Calculated properties

Crystal & Space group & experimental value & Method & Remark & E$_{form}$ [eV/atom] \\
\hline
TiMo$_{5}$Si$_{4}$ & P4/mmm & - & DFT (LDA) & doubtful: it includes the strain energy of another functional's geometry & -0.19 \\
YLuSbTe & C2/m & - & DFT-PBEsol & - & -1.23 \\
Fe$_{3}$PtPd$_{2}$ & Cmmm & - & DFT-PBEsol & - & -0.09 \\
CaS3 & Aea2 & - & PBEsol+D3 & - & -1.22 \\
Ac$_{4}$N$_{2}$S$_{3}$ & C2/m & - & DFT-HSE06 & - & -1.98 \\
W2VSi2Ge & Cmmm & - & DFT (LDA) & doubtful: it includes the strain energy of another functional's geometry & 0.07 \\
CsInCl$_{3}$ & Fm$\bar{3}$m & - & DFT-HSE06 & doubtful: it includes the strain energy of another functional's geometry & -1.55 \\
La$_{2}$Ni$_{2}$GeAs & P$\bar{6}$m2 & - & DFT-HSE06 & - & -1.01 \\
HfTi$_{2}$C & Cmmm & - & LAK & doubtful: it includes the strain energy of another functional's geometry & -0.48 \\
PtCoGeSi & Pmn2$_{1}$ & - & MACE-MPA-0 (machine-learned potential) & - & -0.47 \\
CaTaN$_{2}$ & R$\bar{3}$m & formation enthalpy -1.668 eV/atom (powder, high-temperature oxide melt drop solution calorimetry) & SG4 & - & -1.30 \\
BaCd$_{2}$O$_{3}$ & Immm & - & DFT-r2SCAN & - & -1.69 \\